Compound; Symmetry; Functional; Remark; Result; lab value
LiPS4Zn; I-4; hybrid DFT (HSE06); -; "calculated least direct gap 4.30 eV; calculated band gap with spin-orbit coupling 3.85 eV"; optical gap 3.38 eV (at an unstated temperature)
AsHgP; R3m; GW (G₀W₀@r2SCAN); -; "calculated least direct gap 1.82 eV; quasiparticle weight at valence top 0.76; quasiparticle weight at conduction bottom 0.78; calculated band gap with spin-orbit coupling 0.92 eV; calculated least direct gap with spin-orbit coupling 1.75 eV"; -
AlLaO3; Cmcm; DFT (r2SCAN); -; calculated least direct gap 5.01 eV; AlLaO3 (perovskite, R-3c): band gap 5.6 eV
AlCr5; Cmmm; DFT (r2SCAN); -; calculated least direct gap 0.30 eV; -
C10H10ClN3O2S; P-1; hybrid DFT (HSE06); -; "calculated least direct gap 2.70 eV; calculated band gap with spin-orbit coupling 2.70 eV"; -
AcBaLiO3; Cmcm; hybrid DFT (HSE06); -; "calculated least direct gap 4.58 eV; calculated band gap with spin-orbit coupling 4.01 eV; calculated least direct gap with spin-orbit coupling 4.40 eV"; -
Cl6CsNpPu; C2/c; hybrid DFT (HSE06); -; calculated least direct gap 1.43 eV; -
Li4TiIrO6; C2; DFT (r2SCAN); -; calculated least direct gap 0.35 eV; -
Na2O6Si2Zn; Fdd2; hybrid DFT (HSE06); -; "calculated least direct gap 5.92 eV; calculated band gap with spin-orbit coupling 5.88 eV"; -
Ag2Sn3Te4; C2/m; hybrid DFT (HSE06); -; "calculated least direct gap 0.70 eV; calculated band gap with spin-orbit coupling 0.32 eV; calculated least direct gap with spin-orbit coupling 0.63 eV"; -
CdTeF6; R-3; hybrid DFT (HSE06); -; "calculated least direct gap 5.02 eV; calculated band gap with spin-orbit coupling 4.46 eV; calculated least direct gap with spin-orbit coupling 4.95 eV"; -
ordered W0.75Mo0.25Te0.5Se1.5; P-6m2; r2SCAN+rVV10; -; "calculated least direct gap 1.02 eV; calculated band gap with spin-orbit coupling 0.80 eV"; -
RbAgCeCl6; P-31c; hybrid DFT (HSE06); -; "calculated least direct gap 2.09 eV; calculated band gap with spin-orbit coupling 1.92 eV; calculated least direct gap with spin-orbit coupling 1.93 eV"; -
GaO6RuSr2; Fm-3m; hybrid DFT (HSE06); -; calculated least direct gap 2.41 eV; -
AsInOSr; P6_3mc; DFT (r2SCAN); -; calculated least direct gap 1.41 eV; -
TlAg2RhCl8; P2/m; hybrid DFT (HSE06); -; "calculated least direct gap 1.30 eV; calculated band gap with spin-orbit coupling 1.31 eV; calculated least direct gap with spin-orbit coupling 1.31 eV"; -
BaOTeZn; P6_3mc; hybrid DFT (HSE06); -; "calculated least direct gap 2.81 eV; calculated band gap with spin-orbit coupling 2.53 eV; calculated least direct gap with spin-orbit coupling 2.53 eV"; -
Ga2In6O8Pt; Fm-3m; hybrid DFT (HSE06); -; "calculated least direct gap 1.63 eV; calculated band gap with spin-orbit coupling 1.47 eV; calculated least direct gap with spin-orbit coupling 1.52 eV"; -
HgCd3F8; Pm-3m; hybrid DFT (HSE06); -; "calculated least direct gap 4.31 eV; calculated band gap with spin-orbit coupling 4.03 eV; calculated least direct gap with spin-orbit coupling 4.03 eV"; -
C8H2CdCl2O4; P2_1/c; r2SCAN+rVV10; -; calculated least direct gap 3.11 eV; -
Ca(OH)Cl; P63mc; hybrid DFT (HSE06); -; "calculated least direct gap 6.90 eV; calculated band gap with spin-orbit coupling 6.87 eV"; -
Cs3S6Tb2U; C2/m; hybrid DFT (HSE06); 4f levels left out; calculated least direct gap 0.80 eV; -
K2Se3Zr; Cmcm; hybrid DFT (HSE06); -; "calculated least direct gap 1.95 eV; calculated band gap with spin-orbit coupling 1.93 eV"; -
GeH2S3; Imm2; hybrid DFT (HSE06); -; "calculated least direct gap 2.42 eV; calculated band gap with spin-orbit coupling 2.32 eV"; -